Compound & Symmetry & Case & Method & Result & experimental value \\
\hline
gallium aluminum antimonide GaAlSb$_2$ & Cm, monoclinic & - & PBE & cell length a 6.288 angstrom; b-axis lattice constant 5.585 angstrom; unit-cell edge length c 6.271 angstrom; mass density 5.908 g/cm^3; average nearest-neighbor distance 2.835 angstrom; interaxial angle β in the conventional cell 119.7 ° & - \\
TiTa2NbO8 & Immm & - & r2SCAN & cell length a 5.914 angstrom; b-axis lattice constant 6.802 angstrom; unit-cell edge length c 6.869 angstrom; mass density 7.580 g/cm^3; average nearest-neighbor distance 2.009 angstrom; distance from oxygen to the closest atom in its first coordination shell 1.996 angstrom & - \\
cesium magnesium nickel fluoride Cs$_2$MgNiF$_6$ & P4/mmm, tetragonal & - & PBE+U & cell length a 4.244 angstrom; unit-cell edge length c 8.482 angstrom & - \\
indium gallium nitride InGaN$_2$ & Cm, monoclinic & uniaxially strained by -1% along [010] & PBEsol & cell length a 22.69 angstrom; b-axis lattice constant 3.316 angstrom; unit-cell edge length c 5.853 angstrom; mass density 6.637 g/cm^3; average nearest-neighbor distance 2.000 angstrom; distance from nitrogen to the closest atom in its first coordination shell 1.916 angstrom & - \\
CoNi2Cu2 & R3m & +1% biaxial strain in the (0001) plane & PBE & cell length a 2.533 angstrom; unit-cell edge length c 30.88 angstrom; mass density 8.809 g/cm^3; average nearest-neighbor distance 2.495 angstrom; distance from nickel to the closest atom in its first coordination shell 2.455 angstrom; longest Ni–X distance (X = first-shell neighbor) 2.533 angstrom & - \\
praseodymium cobalt germanide Pr$_2$Co$_3$Ge$_5$ & Ibam, orthorhombic & - & PBE & cell length a 9.839 angstrom; b-axis lattice constant 11.89 angstrom; unit-cell edge length c 5.931 angstrom & a = 9.798, b = 11.76, c = 5.951 Å (orthorhombic U2Co3Si5 type, powder X-ray diffraction, on the paper's own axes) \\
alpha-Bi$_2$SeO$_5$ & - & - & PBE+D3(BJ) & cell length a 11.39 angstrom; b-axis lattice constant 16.42 angstrom; unit-cell edge length c 5.524 angstrom; mass density 7.420 g/cm^3; average nearest-neighbor distance 1.954 angstrom; distance from selenium to the closest atom in its first coordination shell 1.711 angstrom & a = 11.425, b = 16.244, c = 5.487 Å (293 K, diffraction, on the paper's own axes) \\
GeV$_2$O$_4$ & I2$_1$2$_1$2$_1$, orthorhombic & - & PBE+U & cell length a 6.059 angstrom; b-axis lattice constant 8.725 angstrom; unit-cell edge length c 12.13 angstrom & - \\
SnMgGe$_2$N$_4$ & Cm, monoclinic & +2.4% equibiaxial strain in (001) & PBEsol & cell length a 9.144 angstrom; b-axis lattice constant 5.709 angstrom; unit-cell edge length c 5.111 angstrom; mass density 5.185 g/cm^3; average nearest-neighbor distance 1.917 angstrom; distance from nitrogen to the closest atom in its first coordination shell 1.818 angstrom & - \\
Co$_5$Ni$_2$SiGe$_3$ & P$\bar{6}$m2, hexagonal & pressure: 6 GPa & PBEsol & cell length a 3.851 angstrom; unit-cell edge length c 9.637 angstrom; mass density 8.830 g/cm^3; average nearest-neighbor distance 2.280 angstrom & - \\
titanium tungsten chromium carbide TiWCr$_2$C$_2$ & P4mm, tetragonal & uniaxially strained by -0.75% along [110] & PBEsol & cell length a 3.011 angstrom; unit-cell edge length c 7.020 angstrom; mass density 9.388 g/cm^3; average nearest-neighbor distance 1.984 angstrom; distance from tungsten to the closest atom in its first coordination shell 2.101 angstrom; longest W–X distance (X = first-shell neighbor) 2.138 angstrom & - \\
indium aluminum antimonide In$_3$Al$_2$Sb$_5$ & R3m, rhombohedral & pressure: 1.5 GPa & PBE & cell length a 4.523 angstrom; unit-cell edge length c 55.44 angstrom; mass density 5.109 g/cm^3; average nearest-neighbor distance 2.734 angstrom; ⟨d⟩ from the In site to its 4 NNs 2.810 angstrom & - \\